Calculated properties

FeCo6Ge (space group P-6m2), neutral H interstitial, 24-atom cell / r²SCAN+rVV10 / DOS near EF (about ±0.4 eV) 0.837 states/eV per atom / spin polarisation in the vicinity of the Fermi level -65.71 % / total spin moment ms of the cell 38.09 μB / highest spin moment of any atom 2.961 μB
Hf2ZrAl (space group No. 123), neutral vacancy on the Zr sublattice (V_Zr), 32-atom supercell, referenced to the pure elements / r²SCAN+SOC (remark: doubtful: it includes the strain energy of another functional's geometry) / energy of formation 2.41 eV
Sc4Pt2PdAg (space group R-3m), neutral Sc vacancy (8-fold site), 32-atom cell, from the pure elements / BEEF-vdW (remark: doubtful: it includes the strain energy of another functional's geometry) / energy of formation 1.77 eV
pyrite-type lead(IV) oxide (space group No. 205) / r²SCAN / E_form -0.97 eV per atom; vs experimental value: PbO2 (tetragonal, P42/mnm): formation enthalpy = -277.4 kJ/mol, or -0.9584 eV/atom (298 K)
Mg3Ga(1 1 1) surface (space group No. 221), film 12.4 angstroms in thickness / HSE (remark: doubtful: it includes the strain energy of another functional's geometry) / surface energy σ 0.56 J/m²
Mn3FePt2Ni6 (space group No. 25), Zn-for-Mn substitution (Zn_Mn) (next to 1 Fe, 8 Ni and 3 Pt), sublattice concentration 1/6 / r²SCAN / DOS near EF (about ±0.4 eV) 0.575 states/eV per atom / spin polarisation in the vicinity of the Fermi level -27.70 % / total spin moment ms of the cell 33.02 μB / highest spin moment of any atom 3.706 μB
TiF (titanium monofluoride) (space group No. 166), sheet, 4L / r²SCAN / work function Φ 4.09 eV
Cs3IrH6(1 1 0) surface (space group No. 225), film 6.3 angstroms in thickness / r²SCAN+D3(BJ)+SOC / E_vac − E_VBM 2.46 eV
U2Ir2Tl (space group No. 127) / HSE / computed Eg 0.00 eV
SrSbS2I(0 1 0) surface (space group No. 11), film 10.5 angstroms in thickness / HSE / computed minimum vertical band gap 2.766 eV
LiO2Cl (space group No. 138), sheet, 3L / DFT-LDA / E_vac − E_VBM 4.91 eV
ZrBrCl, sheet / GGA-PBEsol / unit-cell parameter a 3.352 angstrom / b lattice parameter 6.272 angstrom / height difference Δz between the highest and lowest atoms 3.744 angstrom
HfZrTa2Ge2 (space group I4mm), Nb substituting for Ta, 1 in 10 / r²SCAN+SOC (remark: doubtful: it includes the strain energy of another functional's geometry) / substitutional energy -0.18 eV
Ru2B3 (space group No. 194), Pd-for-Ru substitution (Pd_Ru), 25% Pd-doped / HISS / DOS near EF (about ±0.4 eV) 0.192 states/eV per atom
Sr3LiIn2 (space group No. 10) / HSE / computed Eg 0.00 eV
SiC2N4 (space group No. 224), Ag-for-Si substitution (Ag_Si), sublattice concentration 1/4 / PBE0 (remark: doubtful: the cell isn't fully relaxed) / computed largest gap near EF 3.341 eV / total spin moment ms of the cell 1 μB / highest spin moment of any atom 0.097 μB
Ti3Mo5 (space group C2/m), (010) surface, 4.5 Å film / GGA-PBEsol / DOS near EF (about ±0.2 eV) 1.565 states/eV per atom
V4AgGaC2(11-20) surface (space group No. 187), film 7.2 angstroms in thickness / HSE / computed Eg 0.00 eV
Ta2VO6 (space group No. 12) / SevenNet-l3i5 (machine-learned potential) / Hill-averaged shear modulus GH 56.10 GPa / polycrystalline Young's modulus (Hill) 144.9 GPa / isotropic Poisson ratio (VRH) 0.291 / aggregate compressional wave velocity VP 5.135 km/s / speed of sound (shear waves, polycrystal) 2.787 km/s / Debye temperature from elastic constants 393.8 K
AuAl(1 0 1) surface (space group No. 140), film 10.5 angstroms in thickness / HSE / computed Eg 0.00 eV; vs experimental value: bulk AuAl (phase not stated): band gap = 0 eV (metallic, no gap)
SrMgZn2F8(1 0 0) surface (space group No. 65), film 10.1 angstroms in thickness / GGA-PBEsol / surface energy σ 0.58 J/m²
FeCo6Ni2(0 1 0) surface (space group No. 71), film 11.0 angstroms in thickness / r²SCAN / average nearest-neighbor distance ⟨dNN⟩ 2.379 angstrom / separation of the film's two opposite outermost atomic planes 9.527 angstrom / min. internuclear distance 2.309 angstrom
Ir5Pd(10-10) surface (space group No. 164), film 4.7 angstroms in thickness / r²SCAN / work function Φ 5.30 eV
Y2ScInN4 (space group No. 65), neutral vacancy on the In sublattice (V_In), supercell size: 32 atoms / WC (remark: doubtful: the moment doesn't fit the electron count, so bands are partly filled on this k-mesh) / total spin moment ms of the cell 1.742 μB / highest spin moment of any atom 0.249 μB
BaAgBi (space group No. 194), P-for-Bi substitution (P_Bi), sublattice concentration 1/8 / r²SCAN / computed energy of the lowest unoccupied state relative to the highest occupied state 0.000 eV
L12 NbRu3, Gd-for-Nb substitution (Gd_Nb), sublattice concentration 1/8 / HISS / DOS near EF (about ±0.4 eV) 0.609 states/eV per atom / spin polarisation in the vicinity of the Fermi level 4.23 % / total spin moment ms of the cell 1.801 μB / highest spin moment of any atom 7.100 μB
W2SnS4Se2, sheet / r²SCAN+rVV10 (remark: doubtful) / E_vac − E_VBM 5.80 eV
Ta2WN3 (space group No. 143), Ti-for-W substitution (Ti_W), sublattice concentration 1/6 / r²SCAN+SOC / substitutional energy -4.72 eV
γ′-TiCo3(3 1 1) surface, film 5.3 angstroms in thickness / r²SCAN (remark: doubtful) / average nearest-neighbor distance ⟨dNN⟩ 2.389 angstrom / separation of the film's two opposite outermost atomic planes 4.302 angstrom / min. internuclear distance 2.308 angstrom
ScFe3 (space group No. 166), neutral vacancy on the Sc sublattice (V_Sc) (16-fold site), Fe-rich environment, 36 atoms per supercell / PET-OMat-S (machine-learned potential) / energy of formation 2.99 eV
BaYIn2 (space group No. 123), neutral vacancy on the Ba sublattice (V_Ba), 32-atom supercell, referenced to the pure elements / r²SCAN+SOC (remark: doubtful: it includes the strain energy of another functional's geometry) / energy of formation 1.84 eV
CuBS2 (space group No. 122), Sb-for-Cu substitution (Sb_Cu), sublattice concentration 1/8 / GW (G0W0@r²SCAN) (remark: doubtful) / computed largest gap near EF 0.761 eV; vs experimental value: undoped CuBS2 (I-42d): band gap = 3.61 eV (powder, UV-Vis diffuse reflectance)